Measurements on unstrained Ta2Se (P4/nmm) find a = 3.375, c = 9.832 Å (diffraction).
Task: estimate the r2SCAN+D3(BJ) result for Ta2Se (P4/nmm) (uniaxial [110] strain of -0.8%).
Answer: cell parameter a 3.353 Å, unit-cell parameter c 9.933 Å, crystallographic density Dx 13.11 g cm⁻³, mean distance to the closest neighbouring atom 2.703 Å, minimum distance from Ta to its nearest neighbors 2.650 Å and d_max from Ta to its first coordination shell 3.353 Å

Task: estimate the r²SCAN result for Ca2Ga2Al2Se7S (Pm).
Answer: mean electronic dielectric constant ε∞ 5.318 and polarization-averaged long-wavelength refractive index 2.306

Q: What does PET-MAD-S 1.6+D3(BJ) (machine-learned potential) give for InGa2Al3Sb6 (P3m1) (+2% (11-20) biaxial strain, out-of-plane dimension fixed)?
A: The lowest optical phonon frequency at Γ (imaginary shown as negative) is 27.79 cm⁻¹.

Task: estimate the N12 result for AlB2P2As (Imm2).
Answer: formation energy -0.16 eV per atom

In the lab, unstrained In2O3 (D5_3, Ia-3) shows a density of 7.179 g/cm³. In the lab, unstrained In2O3 (bcc cubic, Ia-3) shows a = 10.118 Å.
Task: estimate the r²SCAN result for bixbyite In2O3 ((111) plane strained biaxially by -1.5%).
Answer: cell parameter a 10.11 Å, crystallographic density Dx 7.147 g cm⁻³, mean distance to the closest neighbouring atom 2.125 Å, minimum distance from O to its nearest neighbors 2.106 Å, d_max from O to its first coordination shell 2.260 Å and εzz (z normal to the (111) plane) 1.506 %

Task: estimate the r2SCAN+D3(BJ) result for PtNiSe4 (P2/m).
Answer: average nearest-neighbor distance at the 3-coordinate Se site 2.453 Å

Q: What does DD-RSH-CAM give for Na2HgSnSe3S (P1)?
A: The computed Eg is 2.67 eV.

Task: estimate the SOGGA result for Ca6Mg2O (Fm-3m) (remark: without LO-TO splitting).
Answer: top zone-centre optical mode 254 cm⁻¹